{"compound": "TiPdSi", "space_group": "P6₃mc", "method": "DFT-HSE06", "calculated band gap [eV]": 0.0}
{"compound": "CaCo2Si2", "space_group": "I4/mmm", "system": "+3% uniaxial strain along [110]", "method": "DFT-PBEsol", "volume [Å³/atom]": 15}
{"compound": "MgCdS₂", "space_group": "R3m", "method": "PBEsol+D3(BJ)", "volume [Å³/atom]": 23}
{"compound": "bismuth sodium titanate", "space_group": "R3", "system": "lattice fixed to that of NaBiHf₂O₆", "method": "SevenNet-0 (machine-learned potential)", "lowest optical phonon at the zone centre (negative if imaginary) [cm⁻¹]": 57.81}
{"compound": "CsLiSnBr₄Cl₂", "space_group": "C2", "method": "DFT-HSE06", "highest zone-centre vibration of the computed cell [cm⁻¹]": 290.5, "energy of mixing from CsLiSnCl6 and CsLiSnBr6 in the P312 structure [meV/atom]": 0.027}
{"compound": "HfTi₄S₄Se₆", "space_group": "P3m1", "system": "-3.6% axial strain along [11̄00] at fixed cross-section", "method": "r2SCAN+D3(BJ)", "lowest optical phonon at the zone centre (negative if imaginary) [cm⁻¹]": 16.22}
{"compound": "HfSH₂", "space_group": "R3m", "method": "PBEsol0", "calculated band gap [eV]": 1.6}
{"compound": "Ca₄NPTe", "space_group": "Cmcm", "method": "DFT-r2SCAN", "energy of formation [eV/atom]": -1.4}
{"compound": "CoIr2NiSi2", "space_group": "I-4", "method": "PET-OMat-S (machine-learned potential)", "shear modulus (Hill average) [GPa]": 56.57, "Young's modulus (Hill average) [GPa]": 155.2, "highest zone-centre vibration of the computed cell [cm⁻¹]": 441.6, "energy of mixing from Ir3NiSi2 and Co3NiSi2 in the P-4m2 structure [meV/atom]": 18.56, "Poisson's ratio (Hill average)": 0.372, "longitudinal speed of sound in a polycrystal [km/s]": 4.994}
{"compound": "PbSiGe₂", "space_group": "C2/m", "method": "vdW-DF3-opt1", "density of states within about 0.2 eV of the Fermi level [states/eV per atom]": 0.082}
{"compound": "TaRu2Ti", "space_group": "Fm-3m", "method": "SCAN", "density of states within about 0.2 eV of the Fermi level [states/eV per atom]": 0.941, "mean Fermi velocity [10⁵ m/s]": 3.165}
{"compound": "KNa₄F₅", "space_group": "R3̄m", "method": "PET-MAD-S 1.6 (machine-learned potential)", "volume [Å³/atom]": 13}
{"compound": "NbRuAl2", "space_group": "P4/mmm", "method": "revTPSS", "density of states within about 0.2 eV of the Fermi level [states/eV per atom]": 0.589, "mean Fermi velocity [10⁵ m/s]": 4.061}
{"compound": "Sn₄SSeTe₂", "space_group": "Pmm2", "system": "lattice fixed to that of Pb₄SSeTe₂", "method": "DFT-HSE06", "calculated smallest direct gap [eV]": 0.232}
{"compound": "InSiS₃", "space_group": "C2/m", "method": "SG4", "remark": "doubtful: it includes the strain energy of another functional's geometry", "energy of formation [eV/atom]": -0.5}
{"compound": "lithium aluminum selenide", "space_group": "R3̄m", "method": "DFT-HSE06", "calculated smallest direct gap [eV]": 2.878, "experiment": "LiAlSe2 (Pna21): band gap 3.6 eV (powder, optical band gap)"}
{"compound": "MgNiO₂", "space_group": "I4₁/amd", "system": "(001) plane strained biaxially by +1%", "method": "DFT-HSE06", "remark": "not the ground state", "strain normal to the (001) plane [%]": -0.625}
{"compound": "LaBiO₂Se", "space_group": "I4mm", "system": "lattice fixed to that of LaBiO₂Te", "method": "DFT-r2SCAN", "mean distance to the nearest neighbour [Å]": 2.532, "mean distance from the Se site to its 22 nearest neighbours [Å]": 3.806}
{"compound": "Sr2LuAgF8", "space_group": "I4/mmm", "method": "DFT-PBEsol", "volume [Å³/atom]": 15}
{"compound": "Mg₂Zn₄Sb₃As", "space_group": "Cm", "method": "DFT-r2SCAN", "remark": "doubtful: it includes the strain energy of another functional's geometry", "energy of mixing from MgZn2As2 and MgZn2Sb2 in the P-3m1 structure [meV/atom]": 18.01}
{"compound": "IrGe2", "space_group": "Fm-3m", "method": "MS0", "energy of formation [eV/atom]": -0.3}
{"compound": "NiRh₂Zn₃", "space_group": "P4/mmm", "method": "DFT-PBEsol", "elastic constant C33 [GPa]": 258.0, "elastic constant C44 [GPa]": 114.6, "Drude plasma energy (mean over directions) [eV]": 5.476, "Drude plasma energy (in the basal plane) [eV]": 5.808, "Drude plasma energy (along c) [eV]": 4.744, "resistivity times mean free path, ρλ (mean over directions) [10⁻¹⁶ Ω m²]": 10.06}
{"compound": "Ti₂MoAu", "space_group": "Fm3̄m", "method": "r2SCAN+SOC", "volume [Å³/atom]": 16}
{"compound": "LaAlSn", "space_group": "P-6m2", "method": "RPA@r2SCAN", "remark": "doubtful: it includes the strain energy of another functional's geometry", "energy of formation [eV/atom]": -0.7}